Calculated properties

Crystal  Symmetry  Functional  Volume [Å^3/atom]  measured
NaGaTeO₅  C2/c  r2SCANh  12  -
La₃AgGeS₇  P6₃  DFT (r2SCAN)  23  -
Y-In-Bi compound Y₁₀In₃Bi₃  P6̄2m  r2SCAN+rVV10  29  -
Zr-Zn-In compound Zr₂ZnIn₃  I4̄m2  r2SCAN+rVV10  21  -
lanthanum iron chromium oxide (La₂FeCrO₆)  P2₁/c  r2SCAN+U  12  -
melilite-type Ba₂CoGe₂O₇  -  r2SCAN+U  16  volume 16.32 Å³/atom (300 K, diffraction)
magnesium zinc selenide (MgZn₃Se₄)  I4̄2m  DFT (r2SCAN)  24  -
B2 YAu  Pm3̄m  r2SCAN+rVV10  23  volume 22.54 Å³/atom (diffraction)
HfMo2O8  C2/m  r2SCAN+rVV10  14  -
galena (PbS)  Fm3̄m  r2SCAN+rVV10  26  volume 26.15 Å³/atom (diffraction)
Sb₂Se₂S  R3̄m  r2SCAN+D4  26  -
Ge₂Te₃  P3̄1m  optB86b-vdW  29  -
barium iron tantalum oxide (Ba₃FeTa₂O₉)  P3̄m1  DFT (r2SCAN)  14  -
Sc₂NS  R3̄m  DFT (r2SCAN)  14  -
Heusler Co₂MnSi  Fm3̄m  DFT (r2SCAN)  11  volume 11.09 Å³/atom (diffraction)
terbium palladium oxide (Tb₂PdO₄)  P2₁/c  DFT (r2SCAN)  13  -
lanthanum silver cadmium arsenide (LaAgCdAs₂)  P3m1  r2SCAN+rVV10  24  -
magnesium bismuth antimonide (Mg₃BiSb)  P3m1  r2SCAN+rVV10  27  -
HfTeO₅  C2/c  r2SCAN+rVV10  12  -
Y-Zn-Al compound Y₂ZnAl₃  Fmmm  DFT (r2SCAN)  21  -
rubidium silver zirconium sulfide (RbAgZrS₃)  P2₁/m  r2SCAN+rVV10  24  -
calcium gadolinium telluride (CaGd₂Te₄)  P2/m  DFT (r2SCAN)  36  -
LaPN₂  C2/c  hybrid DFT (HSE06)  17  -
SrZrGeO₅  C2/c  hybrid DFT (HSE06)  14  -